First-principles data

| formula | space group | system | functional | remark | maximum zone-center phonon frequency (no LO-TO splitting) [cm⁻¹] | experiment |
|---|---|---|---|---|---|---|
| zinc-blende BP | F-43m | -1.2% biaxial strain in the (110) plane | DFT-PBEsol | without LO-TO splitting | 834 | unstrained BP (zinc blende, F-43m): highest zone-centre phonon 794 cm⁻¹ (300 K, Raman scattering) |